DFT results

1. MnO4Pr (I4_1/amd, no. 141): r2SCAN+U (remark: 4f moments left out) largest atomic magnetic moment 1.53 μB, saturation magnetisation μ_0M_s 0.00 T, energy by which FM order is favored over the best competing order -5 meV per magnetic atom
2. NV3Zn2 (P4_132, no. 213), (2 1 0) face: r²SCAN workfunction 4.05 eV
3. HfO3Ra (Pm-3m, no. 221), (2 1 1) face: r²SCAN surface energy 1.39 J/m2
4. LaNd3O6 (R-3): HSE06 crystallographic density Dx 6.34 g/cc, energy relative to competing phases 37 meV/atom
5. BiBrPbSe2 (C2/m, no. 12): HSE06 ΔHf -0.60 eV/atom
6. Cu4Ge4Sc3 (Immm, no. 71): r²SCAN net magnetic moment μ 0.00 μB/atom
7. CaMnSe2 (P3m1): r²SCAN largest atomic magnetic moment 4.23 μB, saturation magnetisation μ_0M_s 0.00 T, energy by which FM order is favored over the best competing order -51 meV per magnetic atom
8. AgIn3P2Te2 (P-4m2, no. 115), (0 0 1) face: r2SCAN+rVV10 (remark: may be polar) surface energy 0.91 J/m2
9. Al2Fe3Si3 (P-1, no. 2): r²SCAN V/N 12.0 Å³/atom [experimental value: volume = 12.54 Å³/atom (293 K, diffraction)]
10. HgSbTe3Tl (Cmc2_1, no. 36): G0W0 with the Wannier-Mott model (from r2SCAN) (remark: with the binding by the Wannier-Mott model) lowest zero-momentum exciton energy EX (G0W0/BSE) 0.91 eV
11. ordered ZnSe0.25S0.75 (R3m, no. 160): HSE06 calculated band gap Eg 2.72 eV
12. Cu5O2(AsO4)2 (P-1): r2SCAN+U ΔHf -1.08 eV/atom